Simulation summary

According to r2SCAN, AuCu3-type TmPt3 has a G of 85 GPa and a Young's modulus of 223 GPa.

At the r2SCAN+rVV10 level, a (011)-oriented As1 Cd1 Ge1 P1 Sn1 surface (P1) shows a surface energy per unit area of 0.81 J/m2.

At the r2SCAN level, Er1 Hg1 Rb1 Te3 (Cmcm) shows a theoretical density of 6.47 g/cm3 and an energy relative to the most stable decomposition products of 7 meV per atom.

According to r2SCAN+rVV10, B1 Cu1 Hg2 S4 (I-4) has a theoretical density of 6.61 g/cm3, an energy relative to the most stable decomposition products of 33 meV per atom and an atomisation energy per atom of 3.35 eV atom⁻¹.

At the r2SCAN level, Sb1 Ta24 W7 (Fmmm) shows a V/N of 17.6 Å³/atom.

According to r2SCAN+D4, ordered Sb2Te1.5Se1.5 (Cm) has a V/N of 30.4 Å³/atom.

According to r2SCAN, Co16 Pt1 Si15 (Fm-3m) has a formation enthalpy of -0.32 eV atom⁻¹.

According to r2SCAN, Ca1 Cd1 O2 (R-3m) has a bulk modulus K of 131 GPa.

As measured, IrGa (Pm-3m) has a volume of 13.55 Å³/atom (diffraction). According to r2SCAN, B2 IrGa (non-spin-polarized) has a V/N of 13.9 Å³/atom.

At the r2SCAN+rVV10 level, a (520)-oriented Al2 N1 Ta3 surface (P4132) shows a surface energy per unit area of 2.83 J/m2.

At the DD-r2SCANH with spin-orbit coupling level, O4 Sn1 Ti1 (Cmmm) shows a DD-r²SCANH E_g(min. direct) − E_g(fundamental) of 0.00 eV.

According to r2SCAN, the (0001) surface of V4AlC3 MAX phase (P63/mmc) has a surface energy per unit area of 2.43 J/m2.

At the RPBE level, a (010)-oriented N2 Ti1 Zr2 surface (C2/m) shows a hydrogen adsorption energy calculated with the RPBE functional of -0.82 eV, a ΔE_OH* (RPBE) of -1.779 eV and a H adsorption energy minus OH adsorption energy (RPBE) of 0.96 eV.

At the r2SCAN+rVV10 level, Al1 Sb1 Te1 Zn1 (Pmn21) shows a formation enthalpy of -0.38 eV atom⁻¹.

In the lab, Sr2InOsO6 (P21/c) shows an ordered moment of 1.77 μB (powder, for Os, neutron diffraction). According to r2SCAN, double perovskite Sr2InOsO6 has a maximum local moment m_max of 1.38 Bohr magnetons, a μ_0M of 0.00 T and an E(lowest non-FM order) − E(FM) of -16 meV per magnetic atom.

At the r2SCAN level, wurtzstannite Cu2HgGeS4 shows a lowest E_f (antisite pair) of 0.35 eV.

At the r2SCAN level, a (0001)-oriented Al2 Si1 Te1 surface (P-3m1) shows an ionisation energy of 4.08 eV.

At the r2SCAN level, Hf1 N5 Sc4 (Immm) (remark: 100% if the elements aren't told apart) shows a percentage of total facet area from the dominant form in the equilibrium morphology of 67 %.

According to r2SCAN+rVV10, the (001) surface of PtIn31Te16Se32 (Cm) has a surface energy per unit area of 0.49 J/m2.

In experiments on W2N (cubic, Fm-3m), the density is 17.7 g/cm³. According to PBEsol, W2N (ditungsten nitride) (P63/mmc) has a theoretical density of 17.65 g/cm3 and an electronic density of states at the Fermi level N(E_F) of 0.61 per eV per atom.

Measurements on LiNbO3 (R3c) find an optical gap of 3.9 eV (single crystal, 298 K, approximate, absorption edge near 320 nm, undoped, unreduced). At the r2SCAN level, LiNbO3 (lithium niobate) (R3) (non-spin-polarized) shows a theoretical bandgap energy of 3.99 eV.

At the HSE06 level, S3 Sr2 Zn1 (Pnma) shows a theoretical bandgap energy of 3.37 eV.

Experiment gives Sr2Nb2O7 (Cmc21) a density of 5.1 g/cm³ (X-ray density). According to r2SCAN, Sr2Nb2O7 (strontium pyroniobate) (Cmc21) has a theoretical density of 5.14 g/cm3, an energy relative to the most stable decomposition products of -9 meV per atom and an atomisation energy per atom of 6.49 eV atom⁻¹.

At the r2SCAN level, Au1 Se4 Y5 (I4/m) shows a bulk modulus K of 75 GPa.